Simulation summary

| Crystal | Space group | System | Method | Remark | Work function [eV] | lab value |
|---|---|---|---|---|---|---|
| TiHfSi2 (010) surface | P2_1/m | slab thickness = 3.7 Å | revPBE | - | 4.05 | - |
| Al2NiPt (100) surface | I4/mmm | slab thickness = 8.3 Å | GGA-PBEsol | - | 4.78 | - |
| Co2GeSi (100) surface | P2_1 | slab thickness = 17.9 Å | GGA-PBEsol | - | 4.58 | - |
| Sc3RuC4 | Immm | (100) surface, 8.2 Å film | LDA | - | 3.19 | - |
| PdTiGe (10-10) surface | P-62m | slab thickness = 15.1 Å | GGA-PBEsol | - | 4.53 | - |
| B1 HfC (110) surface | - | slab thickness = 8.1 Å | LDA | - | 4.03 | HfC (Fm-3m): work function = 3.3 eV (approximate value) |
| FeB-type PtY (010) surface | - | slab thickness = 9.0 Å | r²SCAN | - | 3.53 | - |
| mohite (SnCu2S3) | - | (010) surface plane, slab thickness = 5.7 Å | GGA-PBE | - | 5.03 | - |
| BC15 | - | sheet, long dopant–dopant distance | WC | - | 5.37 | - |
| Sc2Al | - | (11-20) film, about 7 Å thick, with Zr for the outermost Sc | LDA | - | 4.24 | - |
| Pd3P (010) surface | Pnma | slab thickness = 11.1 Å | GGA-PBEsol | - | 4.55 | - |
| LiMg2Sn | Cm | (010) surface, 9.7 Å film | PBE+D3(BJ) | - | 3.25 | - |
| AlCo (001) surface | C2/m | slab thickness = 15.5 Å | LDA | doubtful | 4.56 | - |
| MgAg | R-3m | (10-10) surface, 5.2 Å film | GGA-PBEsol | - | 4.05 | - |
| delafossite CoPdO2 (11-20) surface | R-3m | slab thickness = 8.6 Å | PBEsol+U | - | 4.90 | CoPdO2 (R-3m): work function = 7.8 eV (single crystal, (0001) face, scanning tunnelling microscopy) |
| CrNbGe (10-10) surface | P-62m | slab thickness = 5.8 Å | GGA-PBEsol | doubtful | 4.42 | - |